Calculated properties

Within PBE+D3(BJ), TiPt₂S₆ (space group P-3m1) (on the lattice of TiSn2S6) is found to have a mean distance to the nearest neighbour of 2.422 Å and a mean distance from the Pt site to its 6 nearest neighbours of 2.400 Å.
YGaN₂ (space group P3m1) was studied in PET-OMAD-S (machine-learned potential), where its volume equals 14.6 Å³ per atom.
L12 FeCu₃ (space group Pm-3m) was studied in EAM (force field) (remark: not the ground state; without LO-TO splitting), where its highest zone-center phonon frequency equals 273 cm⁻¹.
Pb₂BiVO₆ (space group Pmm2) was studied in DFT (PBEsol) (remark: doubtful), where its hole mass (harmonic mean over directions) equals 1.429 m_e.
Pb2HfSnO6 (space group P4/mmm) was studied in DFT (PBEsol), where its formation energy equals -2.09 eV per atom.
Within DFT (PBEsol), WGe₂ (space group I4/mmm) (-0.75% uniaxial strain along [001]) is found to have a mean transverse strain of 0.151 %.
Within DFT (PBEsol), ZrMoC₂ (space group P4/mmm) (+0.75% uniaxial strain along [001]) is found to have a lattice constant a of 3.179 Å, a lattice constant c of 4.494 Å, a density of 7.721 g/cm³, a mean distance to the nearest neighbour of 2.247 Å, a shortest distance from C to its first shell of neighbours of 2.247 Å and a longest distance from C to its first shell of neighbours of 2.248 Å.
PdAuSn₈ (space group C222) (+1.5% biaxial strain in the (001) plane) was studied in MACE-MPA-0 (machine-learned potential), where its energy relative to the unstrained cell equals 2.679 meV/atom and its mean in-plane stress, positive in tension equals 1.101 GPa.
HfNbC2 (space group P4/mmm) (+4.5% biaxial strain in the (001) plane, other dimensions held) was studied in PET-OMat-S (machine-learned potential) (remark: without LO-TO splitting), where its highest zone-center phonon frequency equals 578 cm⁻¹.
Within DFT (PBE), Pb₂BiTaO₆ (space group I4/m) is found to have a mean electron effective mass of 0.41 electron masses.
GaAlSb₂ (space group P3m1) was studied in DFT (PBEsol), where its density equals 4.878 g/cm³, its mean distance to the nearest neighbour equals 2.656 Å, its lattice constant a equals 4.329 Å, its lattice constant c equals 7.135 Å and its mean distance from the Sb site to its 4 nearest neighbours equals 2.659 Å.
In the lab, Sn (I41/amd) shows a volume of 27.06 Å³/atom (298 K, diffraction). Within GFN1-xTB (tight binding), Sn (space group Fm-3m) is found to have a volume of 20.1 Å³ per atom.
ThRh (space group Cmcm) was studied in DFT (PBEsol), where its volume equals 22.4 Å³ per atom.
Within MS2, Ca₂InGe (space group Fmmm) (remark: doubtful: it includes the strain energy of another functional's geometry) is found to have a formation energy of -0.51 eV per atom.
Experimentally, unstrained TaC (Fm-3m) has a volume of 11.04 Å³/atom (diffraction). rock-salt TaC (space group Fm-3m) (+1.5% uniaxial strain along [111]) was studied in PET-OMAD-S (machine-learned potential), where its volume equals 11.0 Å³ per atom.
Mg3Cu5 (space group C222) was studied in DFT (PBE), where its density of states within about 0.2 eV of the Fermi level equals 0.315 states/eV per atom.